Q: What does r2SCAN+rVV10 give for 2H-molybdenum ditelluride (space group P63/mmc, No. 194) (remark: doubtful)?
A: The lattice thermal conductivity along the c axis at 300 K is 2.428 W/(m K).
Measurements on MoTe2 (P63/mmc) find a thermal conductivity of 2.5 W/(m K) (single crystal, along c, 300 K, TDTR).

Task: estimate the PBEsol result for AlBN2 (space group P-4m2, No. 115) ((001) plane strained biaxially by +2%) (remark: doubtful: two programs disagree under PBEsol).
Answer: lattice thermal conductivity along the c axis at 300 K 63.68 W/(m K)

Task: estimate the PBEsol result for Lu2Zn2AsSbO2 (space group P4mm, No. 99) (remark: doubtful).
Answer: lattice thermal conductivity along the c axis at 300 K 1.304 W/(m K)

Task: estimate the PBEsol result for CaZn2P2 (space group P-3m1, No. 164) (remark: doubtful).
Answer: lattice thermal conductivity along the c axis at 300 K 4.878 W/(m K)
In the lab, it shows a thermal conductivity of 3.3 W/(m K) (295 K, experimental lattice thermal conductivity).

Q: What does PBEsol give for Pb3S2Te (space group P-3m1, No. 164) (remark: doubtful)?
A: The lattice thermal conductivity along the c axis at 300 K is 1.002 W/(m K).

Q: What does PBEsol give for In3Ga3Sb4As2 (space group P3m1, No. 156) (remark: doubtful)?
A: The lattice thermal conductivity along the c axis at 300 K is 5.314 W/(m K).

Q: What does r²SCAN give for MgCdZn4S6 (space group P3m1, No. 156) (remark: doubtful)?
A: The lattice thermal conductivity along the c axis at 300 K is 7.000 W/(m K).

Q: What does r²SCAN give for Ge3Sn (space group P-6m2) (remark: doubtful; metallic, and in good metals electrons carry most of the heat; the lattice part leaves out scattering by electrons, so may be too high)?
A: The lattice thermal conductivity along the c axis at 300 K is 16.72 W/(m K).

Task: estimate the r²SCAN result for sodium zinc antimonide (space group P63/mmc, No. 194) (remark: doubtful).
Answer: lattice thermal conductivity along the c axis at 300 K 0.430 W/(m K)
Experimentally, NaZnSb (P4/nmm) has a thermal conductivity of 1.5 W/(m K) (polycrystal, 100% dense, 295 K, less the electrons' part, total less Wiedemann-Franz part).

Q: What does PBEsol give for Ga2Al4P3Sb3 (space group P3m1, No. 156) (remark: doubtful)?
A: The lattice thermal conductivity along the c axis at 300 K is 7.836 W/(m K).

Q: What does r²SCAN give for MgCd2HgS4 (space group P3m1, No. 156) (remark: doubtful: two programs disagree under PBEsol)?
A: The lattice thermal conductivity along the c axis at 300 K is 1.503 W/(m K).

Task: estimate the r²SCAN result for ordered Zn0.5Cd0.5Se (space group P3m1, No. 156) (1/1 superlattice) (remark: doubtful: two programs disagree under PBEsol).
Answer: lattice thermal conductivity along the c axis at 300 K 5.967 W/(m K)